Computed values

[DFT (PBEsol)] orthorhombic WTiV2Si4 (tungsten titanium vanadium silicide) in Pmm2: lattice constant a = 3.022 Å, lattice constant b = 7.808 Å, lattice constant c = 4.625 Å, density = 6.785 g/cm³, mean distance to the nearest neighbour = 2.527 Å, shortest distance from V to its first shell of neighbours = 2.493 Å
[DFT (r2SCAN)] TaS2 (tantalum sulfide), isolated sheet: work function = 5.1 eV
[AM05] Hg2CrO4 in C2/c (remark: doubtful: it includes the strain energy of another functional's geometry): energy of formation = -1.1 eV per atom
[vdW-DF] BaTeSe in Fmmm: hole mass (harmonic mean over directions) = 0.510 m_e
[DFT (r2SCAN)] hexagonal YRu3Si2 (yttrium ruthenium silicide) in P6/mmm (remark: doubtful: it includes the strain energy of another functional's geometry): energy of formation = -0.7 eV per atom
[PET-OMat-S (machine-learned potential)] orthorhombic HfTa2Nb2N5 (hafnium tantalum niobium nitride) in Amm2: volume = 11 Å³ per atom
[DFT (r2SCAN)] tetragonal SbO2 in I41/amd (remark: doubtful): energy relative to the C2/c structure = 310.6 meV/atom
[PET-OMAD-S (machine-learned potential)] VTiCN in P4/mmm: bulk modulus = 272 GPa
[PW91] PtPdSe2S2, isolated sheet (remark: doubtful): ionization potential = 5.8 eV
[DFT-LDA] Al2B3As5 in R3m (remark: doubtful: it includes the strain energy of another functional's geometry): energy of formation = 0.0 eV per atom
[MACE-MPA-0 (machine-learned potential)] cubic Ca2OsH6 (calcium osmium hydride) in Fm-3m, ε_biax = +2% in the (110) plane: energy relative to the unstrained cell = 3.472 meV/atom, mean in-plane stress, positive in tension = 2.597 GPa
[PET-OMat-S (machine-learned potential)] rhombohedral Cd2PCl in R3m, ε_biax = +2.4% in the (0001) plane: volume = 30 Å³ per atom
[DFT-LDA] MnNiP in P-62m: spin polarisation near the Fermi level = -42.87 %, largest spin moment on one atom = 2.007 μB
[DFT (PBEsol)] rhombohedral In2CTe in R3m, ε_biax = +0.5% in the (0001) plane: theoretical band gap = 0.0 eV
[PBE+D4] monoclinic SbTeI in P21/c (remark: doubtful: it includes the strain energy of another functional's geometry): energy of formation = -0.3 eV per atom [expt.: SbTeI (C2/m): formation enthalpy = -55.9 kJ/mol (at 298 K, by electromotive force measurements)]
[DFT-LDA] GeO, isolated sheet (remark: doubtful): hole mass (harmonic mean over directions) = 2.937 m_e
[DFT (PBEsol)] tetragonal BaSnO2S in P4/mmm, under 8 GPa: lattice constant a = 4.156 Å, lattice constant c = 4.817 Å, density = 6.388 g/cm³, mean distance to the nearest neighbour = 2.316 Å, shortest distance from Ba to its first shell of neighbours = 2.939 Å, longest distance from Ba to its first shell of neighbours = 3.181 Å
[PBE+D3(BJ)] monoclinic CdPTe3 in C2/m, -2.25% [100] uniaxial strain, lateral dimensions fixed (remark: doubtful: the gap is so narrow that the bands may be inverted): hole mass (harmonic mean over directions) = 0.378 m_e
[PET-OMAD-S (machine-learned potential)] rhombohedral Ga4PAs2Sb in R3m: volume = 23 Å³ per atom
[Stillinger-Weber (force field)] rhombohedral ZnHgSTe in R3m (remark: without LO-TO splitting): top optical phonon = 400 cm⁻¹
[PBE+D3(BJ)] rhombohedral In5PAs4 in R3m (remark: doubtful): elastic constant C44 = 21.69 GPa, Poisson's ratio (Hill average) = 0.319, Vickers hardness (empirical estimate) = 3.602 GPa, longitudinal speed of sound in a polycrystal = 4.108 km/s, transverse speed of sound in a polycrystal = 2.118 km/s, elastic Debye temperature = 231.8 K
[SCAN] rhombohedral Mg2AsI in R3m, +1.5% strain applied along the [11-20] axis: energy relative to the unstrained cell = 0.900 meV/atom, uniaxial stress, positive in tension = 0.623 GPa
[PBE+U] monoclinic AgV3O2F6 in P21/c: lattice constant a = 5.746 Å, lattice constant b = 5.000 Å, lattice constant c = 10.73 Å, β of the conventional cell = 98.40 °
[PET-OMAD-S (machine-learned potential)] rhombohedral Hf5Al2C3 (hafnium aluminum carbide) in R-3m: lowest optical phonon at the zone centre (negative if imaginary) = 45.02 cm⁻¹
[PBE+D3(BJ)] trigonal MoPtS4 (molybdenum platinum sulfide) in P-3m1, +2% strain applied along the [0001] axis: volume = 18 Å³ per atom
[PBE+D3(BJ)] orthorhombic Te3O4 in Pmmm: volume = 22 Å³ per atom
[DFT (PBEsol)] trigonal PbSiGe2 in P3m1, -2.25% [11-20] uniaxial strain, lateral dimensions fixed: theoretical band gap = 0.0 eV
[DFT (PBEsol)] anti-CdCl2-type Cs2O, ε_biax = +2.4% in the (0001) plane (remark: doubtful: two programs disagree under PBEsol): volume = 35 Å³ per atom [expt.: unstrained Cs2O (R-3m): volume = 33.10 Å³/atom (diffraction)]
[DFT-LDA] trigonal CdMgSSe in P3m1, under 4 GPa: theoretical smallest direct gap = 1.308 eV
[DFT (PBE)] rhombohedral Hf2ZrTi2N5 (hafnium zirconium titanium nitride) in R-3m: density of states within about 0.2 eV of the Fermi level = 0.397 states/eV per atom
[DFT (r2SCAN)] Mg3SnSe2Te2 in Pmmm, +2.25% uniaxial strain along [001], other dimensions held: density of states within about 0.2 eV of the Fermi level = 0.043 states/eV per atom, energy relative to the unstrained cell = 3.977 meV/atom, uniaxial stress, positive in tension = 2.213 GPa
[DFT (PBE)] monoclinic IrCoSi2 (iridium cobalt silicide) in P21, +1.2% strain applied along the [001] axis: energy relative to the unstrained cell = 0.756 meV/atom, uniaxial stress, positive in tension = 1.635 GPa